- rhombohedral ordered Mg0.5Cd0.5Ga2O4 (R3m): MACE-MPA-0 (machine-learned potential) single-crystal elastic constant C44 48.84 GPa, maximum zone-centre vibrational frequency of the computational cell 724.7 cm-1, Poisson's ratio (Voigt–Reuss–Hill average) 0.339, aggregate compressional wave velocity VP 6.354 km s⁻¹, polycrystalline transverse sound velocity 3.134 km s⁻¹, elastic Debye temperature θD 466.5 K
- cubic Ga6MnLa2 (Fm-3m): MACE-MPA-0 (machine-learned potential) average volume per atom 20.3 Å3/atom
- orthorhombic ordered AlSeCl0.5Br0.5 (Pmm2), Sb-for-Se substitution (Sb_Se) (site 1 of 2), with 12.5% antimony and -1.2% equibiaxial strain parallel to (001) in the ordered crystal's frame: PBE+D3(BJ) length of lattice vector a 3.487 Å, lattice parameter b 5.110 Å, c-axis length 7.635 Å, ⟨d⟩ from the doped site to its 4 NNs 2.680 Å, relative change in volume per atom 1.990 %
- orthorhombic InScYN3 (Imm2), (010) facet, d_slab = 7.1 Å: PET-MAD-S 1.6 (machine-learned potential) surface energy σ 1.13 J/m²
- lonsdaleite germanium, (11-20) facet, 10.0 Å thick hydrogen-passivated film: DFT-PBEsol conduction band minimum below the vacuum level 3.44 eV
- rhombohedral tungsten disulfide, two-dimensional crystal, 1L: DFT (r2SCAN) IP 5.93 eV; vs experiment: WS2 (R3m): ionisation energy 5.74 eV (film, 1 layer)
- rhombohedral ordered GaP0.4As0.4Sb0.2 (R3m): MACE-MPA-0 (machine-learned potential) E_form -0.31 eV per atom
- HfTiO4 (C2/m), (100) surface, 6.1 Å film: r2SCAN+D3(BJ)-ATM theoretical band-gap energy 2.35 eV; vs experiment: HfTiO4 (orthorhombic, Pbcn): optical gap 3.42 eV (film, annealed, indirect allowed transition, XPS Hf:Ti 0.38:0.62, optical absorption)
- Al2AsSb (P-4m2), Cd substituting for Al, 1 in 16: DFT (r2SCAN) length of lattice vector a 4.198 Å, c-axis length 5.976 Å, ⟨d⟩ from the doped site to its 4 NNs 2.701 Å, relative change in volume per atom 0.954 %
- trigonal MoCrCN (P3m1), (11-20) facet, d_slab = 4.2 Å: DFT-PBE (remark: doubtful) surface energy σ 2.51 J/m²
- orthorhombic NbTiSi4 (F222), neutral antisite Ti on the Nb sublattice (Ti_Nb), 36-atom cell, chemical potentials of the pure elements: PET-OMat-S (machine-learned potential) formation energy 0.02 eV
- monoclinic ordered Hf0.5Zr0.5Ge0.5Si0.5O4 (Pm): SevenNet-l3i5+D3(BJ) (machine-learned potential) average volume per atom 10.7 Å3/atom
- orthorhombic NbScB2 (Pmn21), (100) facet, d_slab = 4.7 Å: DFT (r2SCAN) mean density of states in a window of roughly ±0.2 eV centred on EF 0.480 states/eV per atom
- hexagonal Fe3Re (P63/mmc), (0001) facet, d_slab = 4.0 Å: DFT-PBEsol (remark: doubtful) average nearest-neighbor distance ⟨dNN⟩ 2.353 Å, distance between the top and bottom atomic planes of the slab 1.891 Å, shortest interatomic distance 2.350 Å
- orthorhombic GeZrO4 (Cmmm): DFT-PBEsol E_form -2.54 eV per atom
- monoclinic NbBiLi2O6 (C2/m): DFT-PBE (remark: doubtful) hole effective mass (harmonic mean over directions) 2.328 m₀